Calculated properties

With r2SCAN, we obtain for S substituting for Br in Ba2H3Br [P-3m1] (1 in 9) a lattice constant a of 4.452 Å, a lattice constant c of 7.588 Å, a mean distance from the doped site to its 14 nearest neighbours of 3.543 Å and a change in volume per atom of -0.651 %.
Calculations on a (110) slab of tetragonal Nb-Au compound NbAu4 [I4/m] (13.5 Å film) with r2SCAN yield a work function of 5.12 eV.
With WC, we obtain for a (010) slab of orthorhombic mercury zinc sulfide Hg2ZnS3 [Cmc2_1] (7.0 Å film) (remark: doubtful: it includes the strain energy of another functional's geometry) a surface energy of 0.27 J/m².
Calculations on a Cl-for-O substitution (Cl_O) in rhombohedral barium lanthanum ruthenium oxide Ba2LaRuO6 [R-3] (1 in 18) with PBEsol (remark: not the ground state) yield a net spin moment of the cell of 8 μB and a largest spin moment on one atom of 1.549 μB.
With PET-OMAD-S (machine-learned potential), we obtain for rhombohedral Ba-Mg-Au compound BaMg2Au [R3m] a lowest optical phonon at the zone centre (negative if imaginary) of 56.90 cm⁻¹.
Calculations on a slab cut parallel to the (110) plane of titanium rhodium arsenide TiRhAs (about 8 Å thick (on the ordered crystal's own axes), with Sb for the outermost As) with LDA (remark: doubtful) yield a work function of 4.54 eV.
Calculations on a Mn-for-Si substitution (Mn_Si) in ringwoodite (magnesium orthosilicate) (1 in 8) with AM05+U yield a net spin moment of the cell of 3.002 μB and a largest spin moment on one atom of 3.164 μB.
Calculations on monoclinic Cu-Al compound Cu7Al3 [C2/m] with r2SCAN yield a density of states within about 0.2 eV of the Fermi level of 0.250 states/eV per atom.
Calculations on tetragonal uranium iron phosphide UFe2P2 [I4/mmm] with TM yield a net moment of 0.17 μB per atom.
Calculations on a (110) slab of orthorhombic Ir-Ni-Ga compound Ir2Ni5Ga [Fmmm] (10.4 Å film) with vdW-DF2 yield a density of states within about 0.2 eV of the Fermi level of 1.486 states/eV per atom.
Calculations on Pd substituting for Ni in Sc2Ni2O7 [Fd-3m] (1 in 8) with HSE06 yield a theoretical widest gap near the Fermi level of 2.114 eV and a theoretical gap between filled and empty levels of 2.114 eV.
With r2SCAN, we obtain for the (110) surface of Sr2AgGa [P4/mmm] (8.1 Å film) a work function of 2.93 eV.
Experiment gives NiMoO4 (P2/c) a band gap of 1.7 eV (polycrystal, 295 K, optical reflectance edge). With r2SCAN, we obtain for wolframite-type NiMoO4 [P2/c] (remark: not the ground state) a theoretical widest gap near the Fermi level of 1.328 eV and a theoretical gap between filled and empty levels of 1.328 eV.
Calculations on Ge substituting for Sn in CaSnS2 [P4/nmm] (1 in 8) with PBEsol yield a substitution energy of 0.47 eV.
Calculations on a neutral Ge vacancy in Sr2ZnGeN [P-1] (30-atom cell, from the pure elements) with r2SCAN+SOC (remark: doubtful: it includes the strain energy of another functional's geometry) yield a defect formation energy of 0.26 eV.
With PET-OMAD-S (machine-learned potential), we obtain for a neutral vacant Mg site (Va_Mg) (next to 2 Al and 10 Mg) in hexagonal Mg-Cu-Al compound Mg14CuAl [P-6m2] (48-atom cell, from the pure elements) a defect formation energy of 0.78 eV.